Simulation summary

According to PET-OMat-S (machine-learned potential), tetragonal Re2CuGa (#123) has a bulk modulus B of 229 GPa. At the GGA-PBEsol level, orthorhombic Cs2S3 (#36) (-1% biaxial strain in the (010) plane) shows a largest S–ligand distance in the first coordination shell of 2.090 Å and an εzz (z normal to the (010) plane) of 0.985 %. At the GGA-PBEsol level, orthorhombic Nb2CuAl (#47) (+2% biaxial strain in the (001) plane, other dimensions held) (remark: without LO-TO splitting) shows a top zone-centre optical mode of 330 cm-1. At the GGA-PBEsol level, rock-salt GeSe (#225) shows a mass density of 5.864 g/cm3, an average nearest-neighbor distance of 2.779 Å, a lattice parameter along the a axis of 5.558 Å and a mean distance d_avg of the 6 nearest atoms from the Se site of 2.779 Å. When it is measured, a = 5.73 Å (high-temperature cubic B1). When GeSe (orthorhombic, Pnma) is measured, the density is 5.52 g/cm³. At the r2SCAN meta-GGA level, hexagonal PtPb (#194) shows a mass density of 14.89 g/cm3, an average nearest-neighbor distance of 2.808 Å, a lattice parameter along the a axis of 4.333 Å, a cell parameter along the c axis of 5.517 Å and a mean distance d_avg of the 6 nearest atoms from the Pb site of 2.857 Å. In the lab, it shows a = 4.26 Å (NiAs type). At the r2SCAN meta-GGA level, orthorhombic Ti3Hf2Nb3Si8 (#25) shows a near-Fermi-level density of states (DOS, window half-width ≈ 0.4 eV) of 0.504 states/eV per atom. At the GGA-PBE level, a sheet of MoO3 (-0.8% biaxial strain in its plane) shows an energy relative to the unstrained structure of 1.203 meV per atom and an average in-plane stress σ2D (+ tensile, − compressive) of -1.114 N/m. According to MACE-MPA-0 (machine-learned potential), cubic Au4InP (#216) has a formation energy per atom of 0.25 eV atom⁻¹. At the SevenNet-l3i5 (machine-learned potential) level, orthorhombic La2Ti2O7 (#36) shows a cell volume per atom of 13.0 Å³/atom. In experiments on La2Ti2O7 (P21), the volume is 12.65 Å³/atom (diffraction). At the GGA-PBE level, tetragonal MgZrOs2C4 (#99) (+1% biaxial strain in the (110) plane) shows an εzz (z normal to the (110) plane) of -1.011 %. According to GGA-PBEsol, InN (+1.5% biaxial strain in the (10-10) plane, other dimensions held) has an average nearest-neighbor distance of 2.176 Å, a shortest center-to-vertex distance in the In coordination polyhedron of 2.176 Å and a largest In–ligand distance in the first coordination shell of 2.190 Å. According to MACE-MPA-0 (machine-learned potential), orthorhombic Al4PAs3 (#38) (+5.4% shear strain between [001] and [010]) (remark: without LO-TO splitting) has a top zone-centre optical mode of 387 cm-1. According to GGA-PBEsol, tetragonal Ca2MoFeSi2 (#115) (at 1.5 GPa) has a magnetic moment per atom of 0.38 μB/atom. At the rSCAN level, fcc Cs shows a near-Fermi-level density of states (DOS, window half-width ≈ 0.2 eV) of 1.203 states/eV per atom and an average electron speed at the Fermi level of 5.876 10⁵ m/s. According to rev-vdW-DF2, trigonal Hf4Se3S5 (#156) (remark: doubtful: it includes the strain energy of another functional's geometry) has an energy relative to the Cm ordering with 58% unlike pairs of -1.345 meV per atom. At the MACE-MPA-0 (machine-learned potential) level, HgB2ZrO6 (R-3) shows a cell volume per atom of 11.9 Å³/atom. At the GGA-PBEsol level, β-Si3N4 (started as P63/m) shows a mass density of 3.179 g/cm3, an average nearest-neighbor distance of 1.736 Å, a lattice parameter along the a axis of 7.625 Å, a cell parameter along the c axis of 2.910 Å and a minimum distance from Si to any other atom of 1.733 Å. As measured, it has a density of 3.1 g/cm³ (β, ceramic, hot-pressed) and a = 7.608, c = 2.911 Å (β (hP14)). According to GGA-PBEsol, orthorhombic PtCu (#65) has an average electron speed at the Fermi level of 7.148 10⁵ m/s. According to PBE+D3(BJ), orthorhombic WReSe3Te (#44) has a formation energy per atom of -0.19 eV atom⁻¹. At the DFT-LDA level, tetragonal HfZrC2 (#123) (-3% uniaxial strain along [100]) shows a cell volume per atom of 12.1 Å³/atom. At the BKS (force field) level, low quartz (SiO2) (-2.4% uniaxial strain along [0001]) shows a cell volume per atom of 12.5 Å³/atom. Experiment gives unstrained SiO2 (P3221) a volume of 12.56 Å³/atom (diffraction). According to GGA-PBE, orthorhombic PtPdGeSi (#26) has a near-Fermi-level density of states (DOS, window half-width ≈ 0.2 eV) of 0.256 states/eV per atom. At the HSE03 level, orthorhombic InAl3As4 (#38) shows a calculated smallest valence-to-conduction band gap at the same k-point of 1.811 eV. According to GGA-PBEsol, orthorhombic Mn3Co3Sn2 (#38) (-3% biaxial strain in the (001) plane) has a magnetic moment per atom of 1.23 μB/atom.